Relaxed structures from a DFT study of AlSb (F-43m) with Zn on 1.56% of the Al sites (2.7×10²⁰ cm⁻³); periodic array of neutral dopants, at the undoped r2SCAN+rVV10 lattice

They can include metastable forms, forms that only their symmetry keeps from distorting, and reference structures, such as a clean host or a free molecule. Many lattices were held, and may come from another functional.

A doped cell (63 Al, 64 Sb and 1 Zn atoms), relaxed in r2SCAN on the undoped crystal's lattice:
128
Lattice="0 12.3163 12.3163 12.3163 0 12.3163 12.3163 12.3163 0" pbc="T T T"
Zn 0 0 0
Al 3.064 3.064 0.023
Al 6.158 6.158 0.002
Al 9.253 9.253 0.023
Sb 1.516 1.516 1.516
Sb 4.619 4.619 1.537
Sb 7.697 7.697 1.537
Sb 10.801 10.801 1.516
Al 3.064 0.023 3.064
Al 0.023 3.064 3.064
Al 6.155 3.079 3.079
Al 3.079 6.155 3.079
Al 9.237 6.161 3.079
Al 6.161 9.237 3.079
Al 12.293 9.253 3.064
Al 9.253 12.293 3.064
Sb 4.619 1.537 4.619
Sb 1.537 4.619 4.619
Sb 7.698 4.618 4.618
Sb 4.618 7.698 4.618
Sb 10.779 7.697 4.619
Sb 7.697 10.779 4.619
Sb 13.855 10.778 4.608
Sb 10.778 13.855 4.608
Al 12.316 12.316 6.148
Al 6.158 0.002 6.158
Al 3.079 3.079 6.155
Al 9.237 3.079 6.161
Al 0.002 6.158 6.158
Al 6.158 6.158 6.158
Al 12.314 6.158 6.158
Al 3.079 9.237 6.161
Al 9.237 9.237 6.155
Al 15.391 9.242 6.153
Al 6.158 12.314 6.158
Al 9.242 15.391 6.153
Sb 7.697 1.537 7.697
Sb 4.618 4.618 7.698
Sb 10.779 4.619 7.697
Sb 1.537 7.697 7.697
Sb 7.698 7.698 7.698
Sb 13.857 7.697 7.697
Sb 4.619 10.779 7.697
Sb 10.778 10.778 7.696
Sb 16.936 10.776 7.697
Sb 7.697 13.857 7.697
Sb 13.855 13.855 7.696
Sb 10.776 16.936 7.697
Al 6.161 3.079 9.237
Al 3.079 6.161 9.237
Al 9.237 6.155 9.237
Al 15.391 6.153 9.242
Al 6.155 9.237 9.237
Al 12.315 9.236 9.236
Al 18.479 9.242 9.242
Al 9.236 12.315 9.236
Al 15.396 12.317 9.236
Al 6.153 15.391 9.242
Al 12.317 15.396 9.236
Al 9.242 18.479 9.242
Al 9.253 0.023 9.253
Al 12.293 3.064 9.253
Al 0.023 9.253 9.253
Al 3.064 12.293 9.253
Sb 10.801 1.516 10.801
Sb 7.697 4.619 10.779
Sb 13.855 4.608 10.778
Sb 4.619 7.697 10.779
Sb 10.778 7.696 10.778
Sb 16.936 7.697 10.776
Sb 1.516 10.801 10.801
Sb 7.696 10.778 10.778
Sb 13.856 10.776 10.776
Sb 20.025 10.778 10.778
Sb 4.608 13.855 10.778
Sb 10.776 13.856 10.776
Sb 16.937 13.855 10.778
Sb 7.697 16.936 10.776
Sb 13.855 16.937 10.778
Sb 10.778 20.025 10.778
Al 9.253 3.064 12.293
Al 12.316 6.148 12.316
Al 6.158 6.158 12.314
Al 9.236 9.236 12.315
Al 15.396 9.236 12.317
Al 3.064 9.253 12.293
Al 6.148 12.316 12.316
Al 12.316 12.316 12.316
Al 18.484 12.316 12.316
Al 9.236 15.396 12.317
Al 15.396 15.396 12.315
Al 12.316 18.484 12.316
Sb 10.778 4.608 13.855
Sb 7.697 7.697 13.857
Sb 13.855 7.696 13.855
Sb 4.608 10.778 13.855
Sb 10.776 10.776 13.856
Sb 16.937 10.778 13.855
Sb 7.696 13.855 13.855
Sb 13.856 13.856 13.856
Sb 20.025 13.855 13.855
Sb 10.778 16.937 13.855
Sb 16.936 16.936 13.857
Sb 13.855 20.025 13.855
Al 9.242 6.153 15.391
Al 6.153 9.242 15.391
Al 12.317 9.236 15.396
Al 9.236 12.317 15.396
Al 15.396 12.315 15.396
Al 12.315 15.396 15.396
Al 18.479 15.391 15.391
Al 15.391 18.479 15.391
Sb 10.776 7.697 16.936
Sb 7.697 10.776 16.936
Sb 13.855 10.778 16.937
Sb 10.778 13.855 16.937
Sb 16.936 13.857 16.936
Sb 13.857 16.936 16.936
Sb 20.015 16.934 16.934
Sb 16.934 20.015 16.934
Al 9.242 9.242 18.479
Al 12.316 12.316 18.484
Al 15.391 15.391 18.479
Al 18.474 18.474 18.474
Sb 10.778 10.778 20.025
Sb 13.855 13.855 20.025
Sb 16.934 16.934 20.015
Sb 20.015 20.015 20.015
